Calculated properties

## Be$_3$Zn$_4$S$_5$Se$_2$ (R3m)
MACE-MPA-0 (machine-learned potential) results
remark: without LO-TO splitting
maximum zone-center phonon frequency (no LO-TO splitting): 564 cm⁻¹

## GaB$_2$NSb$_2$ (P3m1)
hybrid DFT (HSE06) results
remark: without LO-TO splitting
maximum zone-center phonon frequency (no LO-TO splitting): 881 cm⁻¹

## RbNaZnTe$_2$ (C2/c)
MACE-MPA-0 (machine-learned potential) results
remark: without LO-TO splitting
maximum zone-center phonon frequency (no LO-TO splitting): 182 cm⁻¹

## rhombohedral lithium metaniobate (R3c)
DFT (PBEsol) results
remark: without LO-TO splitting
maximum zone-center phonon frequency (no LO-TO splitting): 877 cm⁻¹
measured: LiNbO3 (R-3): highest zone-centre phonon = 738 cm⁻¹ (powder, Raman scattering)

## LaGdNi$_4$Ga$_2$ (P$\bar{6}$m2)
PET-OMat-S (machine-learned potential) results
remark: without LO-TO splitting
maximum zone-center phonon frequency (no LO-TO splitting): 238 cm⁻¹

## CoFe$_3$N$_4$ (Pc)
MACE-MPA-0 (machine-learned potential) results
remark: without LO-TO splitting
maximum zone-center phonon frequency (no LO-TO splitting): 337 cm⁻¹

## Fe3Al2Sn (P-3m1)
DFT (LDA) results
remark: without LO-TO splitting
maximum zone-center phonon frequency (no LO-TO splitting): 341 cm⁻¹

## NbAlRu (Pmma)
DFT (PBEsol) results
remark: without LO-TO splitting
maximum zone-center phonon frequency (no LO-TO splitting): 339 cm⁻¹

## HfAu$_4$ (I4/m)
PET-OMAD-S (machine-learned potential) results
remark: without LO-TO splitting
maximum zone-center phonon frequency (no LO-TO splitting): 139 cm⁻¹

## WPdNi6 (P4/mmm)
DFT (PBEsol) results
remark: without LO-TO splitting
maximum zone-center phonon frequency (no LO-TO splitting): 276 cm⁻¹

## SrNiPdAlSi (Pma2)
MACE-MPA-0 (machine-learned potential) results
remark: without LO-TO splitting
maximum zone-center phonon frequency (no LO-TO splitting): 276 cm⁻¹

## Ba5Se4Te (I4/m)
PET-OMAD-S+D3(BJ) (machine-learned potential) results
remark: without LO-TO splitting
maximum zone-center phonon frequency (no LO-TO splitting): 146 cm⁻¹